First-principles data

TaGeSi (I4mm) was studied in PET-OMat-S (machine-learned potential), where its cell volume per atom equals 15.6 Å³/atom.
Within DFT (r2SCAN), CdHgSTe (R3m) (1 GPa) is found to have a cell volume per atom of 29.8 Å³/atom.
Within AM05, SrSiAs (R3) is found to have a cell volume per atom of 25.3 Å³/atom.
Zr2GeSiO8 (I-4) (-1.2% uniaxial strain along [110]) was studied in DFT (PBE), where its cell volume per atom equals 10.4 Å³/atom.
Within vdW-DF, ordered MoS0.5Se1.5 (P3m1) is found to have a cell volume per atom of 22.3 Å³/atom.
InSb was studied in DFT (PBE), where its cell volume per atom equals 36.5 Å³/atom. In the lab, it shows a volume of 34.12 Å³/atom (diffraction).
Within RPBE, RuPdNiSi6 (P3m1) is found to have a cell volume per atom of 15.2 Å³/atom.
Hg2SnS3 (P-3m1) was studied in DFT (PBEsol), where its cell volume per atom equals 21.1 Å³/atom.
TiSi2O6 (C222) (-1% (001) biaxial strain) was studied in rigid-ion Morse (force field), where its cell volume per atom equals 15.4 Å³/atom.
beta-Ti was studied in rev-vdW-DF2, where its cell volume per atom equals 16.9 Å³/atom. When it is measured, the volume is 17.68 Å³/atom (298 K, diffraction).
Within DFT (PBEsol), VSe (Cmcm) is found to have a cell volume per atom of 16.7 Å³/atom. As measured, VSe (P63/mmc) has a volume of 16.59 Å³/atom (diffraction).
AgCuO2 (C2/m) was studied in DFT (PBE), where its cell volume per atom equals 13.0 Å³/atom. Experimentally, AgCuO2 (R-3m) has a volume of 12.39 Å³/atom (diffraction).
hexagonal CdSe was studied in DFT-LDA, where its cell volume per atom equals 27.6 Å³/atom. In the lab, it shows a volume of 28.05 Å³/atom (diffraction).
WMo (Cmmm) (-4.5% biaxial strain in the (001) plane) was studied in EAM (force field), where its cell volume per atom equals 15.0 Å³/atom.
Ca3LaPb8 (P-4m2) was studied in DFT (PBE), where its cell volume per atom equals 34.4 Å³/atom.
Within DFT (PBE), zuktamrurite (FeP2) is found to have a cell volume per atom of 12.7 Å³/atom.
Within MACE-MPA-0 (machine-learned potential), InAlPSb (P-4m2) is found to have a cell volume per atom of 27.7 Å³/atom.
Within DFT (PBEsol), PdPtNi6 (Pmm2) (collinear AFM, moments changing sign from one (100) plane to the next) is found to have a cell volume per atom of 11.5 Å³/atom.
Y3GaN4 (R-3m) was studied in vdW-DF-cx, where its cell volume per atom equals 13.3 Å³/atom.
Within DFT (PBE), MnFe5Sn2Ge2 (Cm) (+1% uniaxial strain along [100]) is found to have a cell volume per atom of 15.0 Å³/atom.
Within DFT (PBEsol), KMgP (P4/nmm) is found to have a cell volume per atom of 24.4 Å³/atom.
Within DFT (PBEsol), Sc2InAl2N5 (I4/mmm) (+2% uniaxial strain along [001]) is found to have a cell volume per atom of 10.6 Å³/atom.
Within DFT-LDA, AlCu (P-1) is found to have a cell volume per atom of 13.2 Å³/atom. As measured, AlCu (C2/m) has a volume of 14.03 Å³/atom (diffraction).
Within PET-MAD-S 1.6 (machine-learned potential), YGaTe2H2 (Pmm2) is found to have a cell volume per atom of 20.4 Å³/atom.
L12 TiPt3 was studied in DFT (r2SCAN), where its cell volume per atom equals 15.1 Å³/atom. In the lab, TiPt3 (Pm-3m) shows a volume of 14.80 Å³/atom (diffraction).
Cs2FCl (R-3m) (+1.2% (0001) biaxial strain) was studied in DFT (PBEsol), where its cell volume per atom equals 33.0 Å³/atom.
gamma-Si3N4 (Fd-3m) (+1.6% biaxial strain in the (001) plane) was studied in PET-OMat-S (machine-learned potential), where its cell volume per atom equals 8.6 Å³/atom. In experiments on unstrained Si3N4 (P63/m), the volume is 10.40 Å³/atom (295 K, diffraction).
Within DFT (PBEsol), Ba2LaRuO6 (P-1) (uniaxial [100] strain of +1%) is found to have a cell volume per atom of 15.3 Å³/atom. As measured, unstrained Ba2LaRuO6 (P-1) has a volume of 15.59 Å³/atom (diffraction).
TiTaSi2 (R-3m) was studied in MACE-MPA-0 (machine-learned potential), where its cell volume per atom equals 16.3 Å³/atom.
Within DFT-LDA, CuCrNI (R3m) (at 2 GPa) (remark: not the ground state) is found to have a cell volume per atom of 16.2 Å³/atom.
Within DFT (PBE), TiVP2 (Imm2) (+1.6% (010) biaxial strain) is found to have a cell volume per atom of 14.7 Å³/atom.
BiVO4 (P-4m2) was studied in WC, where its cell volume per atom equals 11.7 Å³/atom. In the lab, BiVO4 (Pbcn) shows a volume of 13.51 Å³/atom (diffraction).